zinc-blende InN (110) surface, 8.9 Å film
functional: CHGNet 0.3.0 (machine-learned potential)
surface energy: 0.71 J m-2

NiAl2 [Immm], (001) surface, 4.0 Å film
functional: GGA-PBE
average nearest-neighbor distance ⟨dNN⟩: 2.616 Å
slab thickness between the outermost nuclei: 2.651 Å
shortest interatomic distance d_min: 2.616 Å

CoCu [R-3m], (11-20) surface, 7.5 Å film
functional: PBE+rVV10L
remark: doubtful: it includes the strain energy of another functional's geometry
surface energy: 2.29 J m-2

ordered PdSi0.75Ge0.25 [R3, No. 146]
functional: GGA-PBE
cell volume per atom: 15.0 A^3/atom

InBAl2P4 [Pmm2, No. 25]
functional: SevenNet-0 (machine-learned potential)
cell volume per atom: 19.3 A^3/atom

ordered Mg0.25Zn0.75O [P3m1, No. 156], La-for-Mg substitution, 1 in 4
functional: r²SCAN+D4
remark: doubtful: it includes the strain energy of another functional's geometry
substitutional energy: 0.64 eV

Li2CdPb [Fm-3m, No. 225], Mg-for-Cd substitution, 1 in 8
functional: GGA-PBEsol
remark: doubtful
near-Fermi-level density of states (DOS, window half-width ≈ 0.4 eV): 0.275 states/eV per atom

Hf5CN4 [R-3m, No. 166], neutral N self-interstitial, 30-atom cell, from the pure elements
functional: GGA-PBE
E_f: 2.68 eV

Ga4Al3Sb7 [Cm, No. 8], As-for-Sb substitution (site 1 of 7), 1 in 21
functional: DFT-LDA
computed width of the largest electronic gap close to EF: 0.426 eV
computed ε(lowest unoccupied) − ε(highest occupied): 0.426 eV

Si2CGe (11-20) surface [R3m, No. 160], 6.9 Å film
functional: GGA-PBEsol
near-Fermi-level density of states (DOS, window half-width ≈ 0.2 eV): 0.291 states/eV per atom

Hf3TaSSe7 [Cm, No. 8], 2D form, 2 layers
functional: PBE+D3(BJ)
workfunction: 4.98 eV

AlGa2Se2S, sheet
functional: DFT-LDA
VBM depth below vacuum: 6.00 eV

SnSiGe2 [Cm]
functional: GGA-PBEsol
unit-cell parameter a: 13.62 Å
b-axis length: 4.122 Å
lattice parameter c: 11.67 Å

Ga3BP4 [P-43m]
functional: SevenNet-0 (machine-learned potential)
bulk modulus K: 84 GPa

delta-NbN
functional: rSCAN
computed bandgap energy: 0.00 eV
expt.: band gap = 0 eV (a metal, no gap)

Pd3Ag [I4/mmm, No. 139]
functional: GGA-PBEsol
computed bandgap energy: 0.00 eV

ordered Ge0.75Si0.25O2 [P2/m, No. 10]
functional: MS2
computed width of the largest electronic gap close to EF: 2.695 eV
computed ε(lowest unoccupied) − ε(highest occupied): 2.695 eV

ordered InP0.5As0.5 [Pm, No. 6], neutral As vacancy (site 2 of 3), 24-atom cell, from the pure elements
functional: GGA-PBEsol
E_f: 2.29 eV

HfWO4 (010) surface [Cmmm, No. 65], 3.5 Å film
functional: GGA-PBEsol
surface energy: 1.22 J m-2

ordered HfS1.5Se0.5 [P3m1, No. 156]
functional: HSEsol
computed width of the largest electronic gap close to EF: 1.131 eV
computed ε(lowest unoccupied) − ε(highest occupied): 1.131 eV

Ba2CaOsO6 [Fm-3m], (110) surface, 11.9 Å film
functional: revPBE
net magnetization: 0.19 μ_B/atom

MgSeO [R3], N substituting for O (site 2 of 2), 1 in 8
functional: GGA-PBE
unit-cell parameter a: 8.019 Å
average distance from the dopant site to its 4 nearest neighbors: 2.043 Å
relative change in mean atomic volume: 0.594 %

InGa5N6 [P3m1], O substituting for N (site 1 of 6), 1 in 18
functional: r2SCAN meta-GGA
computed width of the largest electronic gap close to EF: 0.510 eV
computed ε(lowest unoccupied) − ε(highest occupied): 0.000 eV

ordered Na0.5Li2.5P (11-20) surface [P3m1, No. 156], 8.6 Å film
functional: DFT-LDA
remark: doubtful: it includes the strain energy of another functional's geometry
surface energy: 0.71 J m-2